First-principles data

MnAl (Pm3̄m, cubic), +1.5% shear, axes [110] and [001] by LDA -> magnetic moment 0.9 Bohr magnetons per atom
NaNdS2 (R-3m), -1% biaxial strain in the (0001) plane by PBE -> magnetic moment 0.8 Bohr magnetons per atom
SnNiPF (P4/mmm, tetragonal) by PBE -> magnetic moment 0.2 Bohr magnetons per atom
Sr₂HfRuO₆ (I4/m, tetragonal), (100) plane strained biaxially by -1% by RPBE -> magnetic moment 0.2 Bohr magnetons per atom
Mo4CoNi (R-3m), at 6 GPa by PBE -> magnetic moment 0.0 Bohr magnetons per atom
Cu₂InGaO₅ (P6₃/mmc, hexagonal) by LDA -> magnetic moment 0.0 Bohr magnetons per atom
SbTiO3 (P4mm) by rSCAN -> magnetic moment 0.2 Bohr magnetons per atom
La₃TiAl₂O₉ (P4/mmm, tetragonal) by PBEsol -> magnetic moment 0.0 Bohr magnetons per atom
Eu₄Rh₇As₆ (Im3̄m, cubic) by PBE+U -> magnetic moment 1.6 Bohr magnetons per atom
Ca₂CdCr₃O₉ (P2₁/m, monoclinic) by r2SCAN -> magnetic moment 0.4 Bohr magnetons per atom
CaNi₅ (P6/mmm, hexagonal) by PBE -> magnetic moment 0.4 Bohr magnetons per atom
Ti₄CrMoN₆ (C2/m, monoclinic) by HSE06 -> magnetic moment 0.2 Bohr magnetons per atom
Hf₃VO₈ (Pmm2, orthorhombic) by SCAN -> magnetic moment 0.1 Bohr magnetons per atom
FeNiB2 (Amm2), +1.2% biaxial strain in the (001) plane by PBE -> magnetic moment 0.3 Bohr magnetons per atom
LiCrS₂ (C2/m, monoclinic), -0.5% [001] uniaxial strain by PBEsol -> magnetic moment 0.0 Bohr magnetons per atom
Ca₂CoVO₆ (P4/mmm, tetragonal) by PBE -> magnetic moment 0.2 Bohr magnetons per atom
Nb₃Mn₈Al (P3m1, trigonal), (0001) plane strained biaxially by -1% by PBE -> magnetic moment 0.1 Bohr magnetons per atom
BiRuO₃ (R3m, rhombohedral) by HSE06 -> magnetic moment 0.2 Bohr magnetons per atom
CrGeO₄ (Cmmm, orthorhombic) by PBE -> magnetic moment 0.3 Bohr magnetons per atom
InMn₂AlSn₂ (P4mm, tetragonal), AFM, alternating (110) planes by LDA -> magnetic moment 0.0 Bohr magnetons per atom
Cu₃Mn (Pmmm, orthorhombic), in the Cu₃Zn lattice by PBEsol -> magnetic moment 0.9 Bohr magnetons per atom
VReS₄ (P3̄m1, trigonal), at 0.5 gigapascals by vdW-DF-cx -> magnetic moment 0.1 Bohr magnetons per atom
spinel GeFe₂O₄, +1.6% [111] uniaxial strain by PBE -> magnetic moment 1.1 Bohr magnetons per atom
Fe₅Co₃ (Im3̄m, cubic), (001) plane strained biaxially by +1.6% by LDA -> magnetic moment 2.3 Bohr magnetons per atom
Li₃FeNi₄O₈ (C2/m, monoclinic) by r2SCAN -> magnetic moment 0.7 Bohr magnetons per atom
CrMn₂GaN (P4/mmm, tetragonal), (001) plane strained biaxially by -2% by LDA -> magnetic moment 0.4 Bohr magnetons per atom
Cr₂O₃ (R3̄c, rhombohedral), at 7.5 gigapascals by PBE -> magnetic moment 0.0 Bohr magnetons per atom
LiCuVO4 (Imma), -4.5% biaxial strain in the (010) plane by r2SCAN -> magnetic moment 0.1 Bohr magnetons per atom [expt.: unstrained LiCuVO4 (Imma): saturation moment per atom 0.1643 μB (single crystal, in a saturating field, along c, 1.3 K, pulsed-field magnetisation)]
CaMnO3 (Pnma) by HSE06 (remark: not the ground state) -> magnetic moment 0.6 Bohr magnetons per atom
Mn₃Co₃Sn₂ (P4̄m2, tetragonal), (001) plane strained biaxially by -2.4% by WC -> magnetic moment 1.4 Bohr magnetons per atom
MoReS3Te (P3m1) by PBE+D3(BJ) -> magnetic moment 0.0 Bohr magnetons per atom
Ti3VO8 (Cm), +2% biaxial strain in the (001) plane, other dimensions held by PBEsol -> magnetic moment 0.1 Bohr magnetons per atom